DFT results

| Crystal | Symmetry | Case | Functional | Remark | Result | experiment |
|---|---|---|---|---|---|---|
| tetragonal CuNaS | #129 | lattice parameters set to NaCuSe values | LDA | - | bulk modulus B0 25 GPa | - |
| tetragonal ZrNbPb2O6 | #123 | - | SevenNet-l3i5 (machine-learned potential) | - | elastic constant C44 40.49 GPa; ν_VRH 0.331; polycrystalline longitudinal elastic wave velocity vl 5.357 km s⁻¹; S-wave velocity of the polycrystalline material 2.692 km s⁻¹; Debye temperature (elastic) 369.2 K | - |
| rhombohedral MoTi2ZrN4 | #160 | biaxially strained by +1.2% in the (10-10) plane | PET-MAD-S 1.6 (machine-learned potential) | - | strain energy Es 3.548 meV per atom; average in-plane normal stress (+ tensile, − compressive) 4.416 GPa | - |
| chalcopyrite zinc tin diphosphide | #122 | - | PBE | - | formation energy -0.17 eV per atom | formation enthalpy = -86.6 kJ/mol |
| Ga4PAs2Sb | I-42m | on the lattice of In4PAs2Sb | PBEsol | without LO-TO splitting | highest phonon wavenumber at q = 0 (without LO–TO splitting) 249 1/cm | - |
| ScNbZr2F6 | Amm2 | - | r2SCAN+rVV10 | doubtful: the cell's symmetry or starting geometry may have kept it from a lower structure | mean atomic volume 15.2 Å³/atom | - |
| SiGe | P63/mmc | - | r2SCAN+rVV10 | doubtful | DOS within ~0.2 eV of EF 0.317 states/eV per atom | - |
| cubic perovskite PbSnO3 | Pm-3m | - | GW (G0W0@PBE) | - | calculated band gap Eg 2.21 eV | PbSnO3 (Fd-3m): band gap = 2.8 eV (powder, UV-vis diffuse reflectance) |